Calculated properties

| formula | symmetry | functional | remark | formation energy [eV per atom] | experiment |
|---|---|---|---|---|---|
| Pt6Cu3AlIn2 | C2/m | HSE06 | doubtful: it includes the strain energy of another functional's geometry | -0.62 | - |
| SrMg2Li6 | Immm | PBEsol | - | 0.06 | - |
| MnCo2Al | Pm-3m | PBEsol | - | -0.31 | MnCo2Al (alloy, Pm-3m): formation enthalpy -110.4 kJ/mol (298 K, high-temperature direct synthesis calorimetry) |
| MgVRh2 | Fm-3m | LAK | - | -0.49 | - |
| N2S3O2 | C2/c | r2SCAN+D3(BJ) | doubtful | -0.26 | - |
| PdCo2Ge2 | P4/mbm | GAM | - | -0.29 | - |
| Na2AlGaSSe3 | P1 | MS2 | doubtful: it includes the strain energy of another functional's geometry | -1.07 | - |
| Ta4RuAu | P4/mmm | PET-OMat-S (machine-learned potential) | doubtful: it relaxed to a cell whose proportions differ from the given one's by over 8% | -0.10 | - |
| HfW3C2N2 | C2/m | r2SCAN | - | -0.41 | - |
| TiMn4In | F-43m | HSE06 | doubtful: it includes the strain energy of another functional's geometry | 0.07 | - |
| BaPtPb3 | I4mm | PET-OMat-S (machine-learned potential) | - | -0.46 | - |
| Cu2HgGeSe3Te | Cm | vdW-DF-cx | doubtful: it includes the strain energy of another functional's geometry | -0.12 | - |
| NiAu2CuSn2 | Immm | PBEsol | - | -0.15 | - |
| ZrPo | P63/mmc | PBEsol+SOC | doubtful: it includes the strain energy of another functional's geometry | -0.18 | - |
| Zr3Rh2PdAl3 | P-62m | r2SCAN-L | - | -0.83 | - |
| Ba3Ag2Bi4 | C2/m | optB88-vdW | doubtful: it includes the strain energy of another functional's geometry | -0.58 | - |
| CuAg2PCl6 | R3 | rev-vdW-DF2 | - | -0.57 | - |
| AuNiCo6In4 | P3m1 | PBEsol | - | 0.18 | - |
| BaMgCu2P2 | P-3m1 | WC | doubtful: it includes the strain energy of another functional's geometry | -0.64 | - |
| Ce3Pt4Ge2Si2 | Immm | PBEsol | - | -1.04 | - |
| W5Cu | P4/mmm | r2SCAN+rVV10 | - | 0.22 | - |
| Sr2Sn2SeS3 | I4/mmm | r2SCAN | - | -1.42 | - |
| AgBi2F8 | C2/m | LDA | doubtful: it includes the strain energy of another functional's geometry | -2.21 | - |
| TaRe2S4Se2 | P3m1 | rev-vdW-DF2 | - | -0.50 | - |